Computed values

MgWS4 (C2/c); rVV10; formation energy from the elements: -0.82 eV atom⁻¹
MgSnO3 (Pnma); PBEsol; formation energy from the elements: -2.10 eV atom⁻¹
VB (I41/amd); HSE06 (remark: doubtful: it includes the strain energy of another functional's geometry); formation energy from the elements: -0.99 eV atom⁻¹ [measured: VB (Cmcm): formation enthalpy -138.49 kJ/mol (298 K)]
Y4AgAl3 (Pmmm); PET-OMAD-S (machine-learned potential); formation energy from the elements: -0.40 eV atom⁻¹
TaNb3BC3 (Cm); WC (remark: doubtful: it includes the strain energy of another functional's geometry); formation energy from the elements: -0.24 eV atom⁻¹
CuZnI3Br (P1); r²SCAN+D3(BJ); formation energy from the elements: -0.63 eV atom⁻¹
GeS2 (P41212); PBEsol; formation energy from the elements: -0.29 eV atom⁻¹ [measured: GeS2 (P21/c): formation enthalpy -125 kJ/mol, or -0.431 eV per atom (at 298 K, by fluorine bomb calorimetry)]
Ag2PbSeTe2 (Cmc21); r²SCAN; formation energy from the elements: -0.12 eV atom⁻¹